Calculated properties

compound; space group; system; theory; remark; result; measured
O₂Si; Imma, no. 74; -0.8% biaxial strain in the (100) plane; PBE; -; lowest zone-center optical phonon frequency (negative if imaginary) -80.09 cm-1; -
α-GeTe; R3m; +1.6% biaxial strain in the (11-20) plane; PBEsol; without LO-TO splitting; maximum zone-center phonon frequency (no LO-TO splitting) 129 cm-1; unstrained GeTe (rhombohedral ferroelectric, R3m): highest zone-centre phonon = 127 cm⁻¹ (Raman scattering)
Ge₂MgSnTe₅; P3m1, no. 156; -1.5% uniaxial strain along [0001]; LDA; -; DOS within ~0.2 eV of EF 0.569 states/eV per atom; -
FeGa₂O₄; Imma, no. 74; -; PBE+U; -; average volume per atom 10.9 A^3/atom; -
Ca3AsSb; Pmm2; -1% biaxial strain in the (001) plane; vdW-DF-cx; -; "strain-induced change in total energy 1.481 meV per atom; ⟨σ∥⟩ (tension positive) -0.680 GPa"; -
PbSnO2; P4mm; +1.5% uniaxial strain along [110], other dimensions held; rev-vdW-DF2; -; effective mass of electrons 0.29 mₑ; -
Br₃Ti; -; two-dimensional (2D) nanosheet; r²SCAN; -; maximum site-projected spin moment 0.870 μ_B; -
SeTeZn₂; P4̄m2, no. 115; -; PBEsol; -; average volume per atom 25.1 A^3/atom; -